r2SCAN+SOC gives a (101) slab of IrNb in No. 123 (6.9 Å thick layer) (remark: doubtful: the cells may differ in a second way, such as a distortion that only some of them made, so their differences needn't come from the stated change) a work function of 4.4 eV.
r2SCAN+D3(BJ) predicts that a two-dimensional (2D) nanosheet of VSe5 has a work function of 4.5 eV.
PBEsol predicts that a (101) slab of Pb3Au in No. 121 (8.0 Å thick layer) has a work function of 3.8 eV.
r2SCAN gives the (010) surface of K2Ni3Se4 in Fddd (5.2 Å film) a work function of 3.4 eV.
BEEF-vdW predicts that a (10-10) slab of Sn3Pd2IrLa3 in No. 189 (13.1 Å thick layer) has a work function of 2.9 eV.
PBEsol gives a (110) slab of OsCs2Cl6 in No. 225 (10.8 Å thick layer) a work function of 5.2 eV.
HSE06 predicts that a (110)-oriented slab of CrGdO4 (t ≈ 10 Å, outermost O atoms replaced with Se) (remark: doubtful) has a work function of 5.8 eV.
PBEsol gives a (010) slab of CrTi5N6 in No. 12 (13.3 Å thick layer) (remark: not the ground state) a work function of 3.4 eV.
r2SCAN+rVV10 gives a (110) slab of Mn3Ta2Hf in No. 123 (8.6 Å thick layer) a work function of 4.7 eV.
HSEsol predicts that a (11-20) slab of Sc2C in No. 164 (9.9 Å thick layer) has a work function of 3.0 eV.
PBEsol predicts that the (100) surface of Sn4PSe3 in I4/mmm (8.7 Å film) has a work function of 4.3 eV.
optB88-vdW gives a (0001) film of VCo3 (about 14 Å thick, with Fe for the outermost Co) (remark: doubtful) a work function of 5.1 eV.
r2SCAN gives a (100) slab of Mo4W2TaTi2 in No. 12 (6.4 Å thick layer) a work function of 4.2 eV.
r2SCAN gives a (101) slab of Ga2TiZr2 in No. 127 (5.0 Å thick layer) (remark: doubtful) a work function of 4.0 eV.
rev-vdW-DF2 predicts that a (110)-oriented slab of SnPd (t ≈ 10 Å, outermost Sn atoms replaced with Pb) has a work function of 4.2 eV.
PBEsol predicts that a (10-10) film of CdO (about 13 Å thick, with Te for the outermost O) (remark: doubtful) has a work function of 4.2 eV.
SG4 gives a (110) slab of MoNb2Ti in No. 225 (4.5 Å thick layer) a work function of 4.3 eV.
r2SCAN+rVV10 predicts that a (110) slab of RhCrTi2 in No. 123 (10.6 Å thick layer) has a work function of 4.4 eV.
PBEsol predicts that a (11-20) slab of 1T-PdSe2 (7.5 Å thick layer) has a work function of 4.8 eV. Experiment gives PdSe2 (puckered pentagonal layered, Pbca) a work function of 4.88 eV (film, 20 layers, Kelvin probe force microscopy).
HSE06 gives a (10-10) slab of SnRhLa in No. 189 (19.3 Å thick layer) a work function of 2.6 eV.
BLYP gives the (110) surface of CuAu5Sn4 in I4 (17.8 Å film) a work function of 3.9 eV.
r2SCAN predicts that the (110) surface of MgSc3Ir2 in P4/mmm (6.6 Å film) has a work function of 3.7 eV.
HSE06 predicts that a (101) slab of Co2SrSb2 in No. 139 (12.0 Å thick layer) (remark: doubtful) has a work function of 4.9 eV.
HISS predicts that a (110) slab of InCuAg4 in No. 123 (4.2 Å thick layer) has a work function of 4.3 eV.
HSE06 predicts that a (010) slab of Al6Cu5Ni in No. 65 (12.3 Å thick layer) (remark: doubtful: the k-mesh, or the interpolation on it, may be too coarse) has a work function of 4.6 eV.
PBEsol gives a (100) slab of SnAuCu in No. 139 (4.1 Å thick layer) a work function of 4.3 eV.
r2SCAN predicts that a (110)-oriented slab of ZrTe (t ≈ 10 Å, outermost Te atoms replaced with Se) has a work function of 3.7 eV.
LDA predicts that a (11-20) film of CTa2 (about 8 Å thick) has a work function of 3.9 eV.
HSE06 gives a (10-10) slab of PdPt2La3Mg3 in No. 189 (19.8 Å thick layer) a work function of 2.7 eV.
optPBE-vdW gives a (110)-oriented slab of Al4CuCoRu2 (roughly 8 angstroms thick) a work function of 4.9 eV.
PBEsol gives a (001) slab of Ru2Si in No. 12 (21.7 Å thick layer) a work function of 4.8 eV.
PBEsol gives a (100) slab of GaCu2CaGe in No. 44 (12.0 Å thick layer) a work function of 3.6 eV.